Compound  Space group  Case  Method  Remark  Result  measured
TaN  P63/mmc  -  DFT-PBE  -  volume per atom 11 Å^3/atom  volume 9.89 Å³/atom (diffraction)
alpha-WO$_{3}$  P4/nmm  -  DFT (r2SCAN)  -  K$_{0}$ 170 GPa  WO3 (P21/c): bulk modulus 27 GPa
AlGaMn$_{4}$B$_{4}$  C2/m  +1.5% biaxial strain in the (010) plane  revPBE  -  DOS within ~0.2 eV of E$_{F}$ 0.542 states/eV per atom; spin polarization around the Fermi energy 24.43 %; highest spin moment of any atom 0.504 Bohr magnetons  -
AlTiSc$_{2}$O$_{6}$  P4/mmm  -  DFT-PBEsol  -  volume per atom 10 Å^3/atom  -
CoScGe  Pnma  -  DFT-PBE  -  highest spin moment of any atom 0.000 Bohr magnetons  -
Sn4S5Se2Te  Cm  -  PET-MAD-S 1.6 (machine-learned potential)  -  K$_{0}$ 43 GPa  -
GaS  -  two-dimensional structure, +1.6% uniaxial strain along a shortest lattice vector, other dimensions held  PW91  -  calculated E$_{g}$ 2.0 eV  -
Cu$_{5}$In$_{3}$O$_{4}$  C2  -  DFT-PBE  doubtful: the gap is so narrow that the bands may be crossed or inverted  calculated direct band gap 0.263 eV  -
cubic BaTiO3  Pm-3m  -  PET-OMAD-S+D3(BJ) (machine-learned potential)  -  volume per atom 12 Å^3/atom  volume 12.87 Å³/atom (diffraction)
1T-HfS$_{2}$  P$\bar{3}$m1  -  DFT (LDA)  -  K$_{0}$ 44 GPa  bulk modulus 31.9 GPa
perovskite ZrBaS$_{3}$  -  -  DFT-PBEsol  -  volume per atom 24 Å^3/atom  -
CuAu-ordered InGaSb2  P-4m2  -3% biaxial strain in the (110) plane  DFT-PBE  -  volume per atom 32 Å^3/atom  -